DFT results

## titanium chromium nitride TiCrN$_{2}$ [#12]
LDA results
magnetization M: 0.50 μB/atom

## CaCo$_{2}$SiGa [#107]
r2SCAN results
mass density: 5.459 g/cm³
mean distance to the closest neighbouring atom: 2.420 Å
a: 3.945 Å
c-axis lattice parameter: 9.997 Å
Ga-site bond length averaged over the 4 nearest neighbours: 2.345 Å

## Nb$_{4}$B$_{2}$SnSe [#187]
PBEsol results
formation energy per atom: -0.66 eV/atom

## chalcopyrite lithium selenoindate
PET-MAD-S 1.6+D3(BJ) (machine-learned potential) results
mean κ$_{lat}$ (T = 300 K): 7.218 W/m-K
κ$_{ph}$(300 K) perpendicular to the c axis: 6.745 W/m-K
c-axis phonon thermal conductivity κ$_{ph}$ at T = 300 K: 8.163 W/m-K
isotopically pure lattice thermal conductivity κ$_{pure}$ at 300 K, averaged over x, y and z: 7.400 W/m-K
observed: LiInSe2 (Pna21): thermal conductivity = 4.9 W/(m K) (295 K)

## LiMgGaO3 [Imm2]
rSCAN results
m$_{e}$*: 0.35 m₀

## Zr-Sc-Rh compound ZrScRh$_{10}$ [#12], [100] axis strained by -2.25%, remaining dimensions unchanged
PET-OMAD-S (machine-learned potential) results
frequency of the lowest Γ-point optical mode (negative values denote imaginary frequencies): 96.58 cm⁻¹

## Pb$_{3}$W$_{4}$La$_{2}$SiC$_{2}$ [#107]
mBEEF results
electronic density of states near the Fermi level (within about 0.4 eV): 0.549 states/eV per atom

## La2YCd [P4/mmm]
PET-OMAD-S (machine-learned potential) results
formation energy per atom: -0.18 eV/atom

## La$_{2}$B$_{2}$O$_{4}$SeS [#8]
r2SCAN results
mass density: 3.558 g/cm³
mean distance to the closest neighbouring atom: 1.880 Å
a: 17.74 Å
unit-cell edge length b: 5.798 Å
c-axis lattice parameter: 4.306 Å
lattice parameter β (conventional cell): 90.05 deg

## barium bismuth zirconium oxide BaBi$_{2}$ZrO$_{6}$ [#148], pressurized to 1.5 GPa
HSE06 results
calculated lowest direct band-gap energy E$_{dir}$: 3.999 eV

## Zr-Ir-In compound ZrIrIn$_{5}$ [#123]
HSE06 results
calculated VBM–CBM gap: 0.00 eV

## K3TaSeTe3 [R3m]
HSE06 results
calculated VBM–CBM gap: 2.05 eV